Computed values

Calculations on Sr2YTaO6 (P21/c) with r2SCAN+D3(BJ)-ATM yield a calculated E_g^dir of 4.480 eV. In the lab, it shows a band gap of 4.7 eV (powder, diffuse reflectance).
Calculations on the (010) facet of cesium sodium hydride CsNa2H3 (Immm) (9.5-Å-thick slab) with HSEsol yield a calculated E_g^dir of 3.877 eV.